Mg4SSe2Te (Aem2) | DFT (r2SCAN) | E_onset (α = 10 μm⁻¹) 4.341 eV | reflectance R at λ = 589 nm 14.91 % | real refractive index (589 nm) 2.258 | optical constant k at λ = 589 nm 0.000 | real refractive index (193 nm) 2.221 | optical constant k at λ = 193 nm 1.736
NiCu6 intermetallic (C2/m, no. 12), +1.5% strain along the [010] axis, no transverse cell relaxation | DFT (PBEsol) | density of electronic states g(E) within roughly 0.2 eV on either side of the Fermi level 0.436 states/eV per atom | total energy per atom referenced to zero strain 2.090 meV/atom | σ (uniaxial, tension positive) 3.861 GPa
C3H6MoN2O6 (P21/m) | rVV10 | atomic volume 10.6 Å³ per atom [measured: volume = 10.82 Å³/atom (173 K, diffraction)]
neodymium palladium germanide (NdPd2Ge2) (I4/mmm, no. 139) | DFT (r2SCAN) | atomic volume 19.0 Å³ per atom